Formula  Space group  System  Functional  Result  measured
LiCoAlF6  P4_2nm, tetragonal  -  r2SCAN+U  calculated minimum direct band gap 4.11 eV  -
BaTl2  P6_3/mmc, hexagonal  -  optB86b-vdW  net magnetic moment μ 0.00 Bohr magnetons per atom  -
Mo3Zn2N  P4_132, cubic  -  r2SCAN  absorption length at 30.4 nm (TDDFT) 9.1 nm; absorption length at 58.4 nm (TDDFT) 7.9 nm; 30.4 nm reflectivity calculated with time-dependent DFT 1.7 %; 58.4 nm reflectivity calculated with time-dependent DFT 15.0 %  -
TlSc4Se3  P6_3/mmc, hexagonal  -  PBEsol  net magnetic moment μ 0.00 Bohr magnetons per atom  -
CaNiIn3  Pnma, orthorhombic  -  r2SCAN  calculated bandgap 0.00 eV  -
LaCuTe2  P3m1, trigonal  -  Boltzmann equation in the hybrid HSE06  fractional contribution of the wave-like channel to κ_ph at T = 300 K (BTE, HSE06 force constants) 3.00 %; highest-to-lowest directional ratio of lattice thermal conductivity κ_l at 300 K obtained by solving the BTE with HSE06 1.21; HSE06-BTE phonon thermal conductivity at 300 K, minimised over all directions 1.99 W/(m·K); average phonon linewidth-to-frequency ratio at 300 K from the Boltzmann transport equation with HSE06 2.70 %; orientationally averaged κ_ph at T = 300 K from the BTE with HSE06 force constants 2.27 W/(m·K); κ_l,avg (HSE06, T = 300 K, grain size 20 nm) 0.920 W/(m·K)  -
LiYCu2Ge2  P-3m1, trigonal  -  anisotropic Eliashberg theory in r2SCAN  anisotropic Eliashberg Tc with the r2SCAN functional (incl. SOC correction, if any) 0.3 K  -
HgBeSe2  I-42d, tetragonal  temperature: 300, mass of: Hg, mass: 112.4  Boltzmann equation in r2SCAN, with Hg's mass set to 112.4  coherence fraction κ_C/(κ_P + κ_C) at 300 K from r2SCAN BTE calculations with one element's mass modified 7.00 %; four-phonon contribution to the total scattering rate of heat-carrying phonons at 300 K with one element's mass modified (BTE, r2SCAN) 25.0 %; phonon MFP at 50% κ_L accumulation at 300 K from the r2SCAN BTE with the atomic mass of one element modified 73.4 nm; lattice thermal conductivity along the a axis at 300 K from the Boltzmann transport equation in r2SCAN with the atomic mass of one element changed 2.16 W/(m·K); r2SCAN lattice thermal conductivity κ_lat in the b direction at 300 K from the Boltzmann transport equation with one element's mass altered 2.16 W/(m·K); κ_L along c at 300 K (r2SCAN BTE, mass of one atomic species changed) 1.96 W/(m·K)  -
Sb3AsTe6  P2_1/m, monoclinic  -  HSE06  calculated minimum direct band gap 0.47 eV  -
zinc-blende InSb  F-43m  -  r2SCAN+rVV10  atomic volume 34.7 A^3/atom  volume = 33.85 Å³/atom (diffraction)
Ti3Sn2O10  P-42_1m, tetragonal  -  r2SCAN  ΔE_f -2.72 eV/atom  -
ZrNbSn  I4/mmm, tetragonal  -  r2SCAN  calculated bandgap 0.00 eV  -
KCuTe  P6_3/mmc, hexagonal  -  strained cells' levels (r2SCAN, without spin-orbit coupling)  conduction-band deformation potential 4.5 eV  -
ScCrSbO6  Cc, monoclinic  -  r2SCAN+U  maximum on-site magnetic moment 1.73 μ_B; volume magnetization μ_0M 0.23 T; ferromagnetic stabilization energy relative to the lowest competing magnetic order 3 meV per magnetic atom  -
Ag2GeS3  Cc, monoclinic  -  a thermal average over PBEsol's bands (fitted to HSE06's)  electron conductivity mass m*_c 0.27 m_e  -
AcSb  Fm-3m  -  HSE06  calculated minimum direct band gap 0.68 eV  -
In3AlP4  P-43m  temperature: 900, bands: hse06, doping: 19  Boltzmann transport at a constant relaxation time (r2SCAN's bands fitted to HSE06's, with spin-orbit coupling)  S (p = 10¹⁹ cm⁻³, T = 900 K, constant τ) 515 μV K⁻¹; hole inertial (conductivity) effective mass at 900 K for p = 10¹⁹ cm⁻³ 0.63 m_e; Fermi surface complexity factor at a hole concentration of 10¹⁹ cm⁻³ and 900 K 4.9; power factor S²σ at optimal hole doping at 900 K for a relaxation time of 10 fs 86.9 μW/(cm K²); maximum p-type power factor along the best axis at 900 K (τ = 10 fs) 86.9 μW/(cm K²); p-type power factor anisotropy at 900 K (best-axis peak over worst-axis value at the same doping) 1.0  -
SmAuGa  Pnma, orthorhombic  -  r2SCAN with the coupling to phonons  r2SCAN Sommerfeld coefficient 5.24 mJ/(mol K²)  -
chalcopyrite copper aluminum ditelluride  -  -  HSE06  hole Fermi surface complexity factor (HSE06) 1.1; hole mass m_h along the lowest-mass direction with the HSE06 hybrid functional 0.45 m_e; HSE06 hole effective mass along the heaviest direction 0.53 m_e; minimum vertical separation between the two highest valence bands near the VBM (HSE06) 0.01 eV; assured hole Fermi surface complexity factor (HSE06) 1.1; assured hole density-of-states effective mass (HSE06) 0.54 m_e  -
samarium metaphosphate  C222_1, orthorhombic  -  r2SCAN, static, by perturbation theory  maximum static SHG coefficient for parallel polarizations 0.40 pm/V; static Kurtz–Perry effective NLO coefficient d_KP 0.29 pm/V  -
lithium metaplumbate  C2/c, monoclinic  -  HSE06  calculated bandgap 2.40 eV  -
InBi  Fm-3m  (111) surface  r2SCAN+rVV10  workfunction 4.37 eV  -
BaSn3O4  P-62c  -  r2SCANh  calculated minimum direct band gap 2.71 eV; calculated band gap including spin-orbit coupling 2.70 eV; density ρ 5.96 g/cm³; E_hull (compound itself excluded from the hull) 49 meV per atom  -
Ti6Sn2O  I4/mmm, tetragonal  -  r2SCAN, from the optical spectrum  Drude plasma frequency 1.88 eV  -